Simulation summary

Calculations on Fe2P (space group I4/mcm) with PBEsol yield a density of states within about 0.4 eV of the Fermi level of 0.723 states/eV per atom, a spin polarisation near the Fermi level of -25.81 % and a largest spin moment on one atom of 1.454 μB. In the lab, Fe2P (P-62m) shows an ordered moment of 0.92 μB (single crystal, for Fe, 77 K, polarized neutron diffraction at liquid-nitrogen temperature).
Calculations on tetragonal InGa2AlP4 (space group I-4, tetragonal) with SCAN (remark: doubtful) yield a mean electron mass of 0.35 electron masses.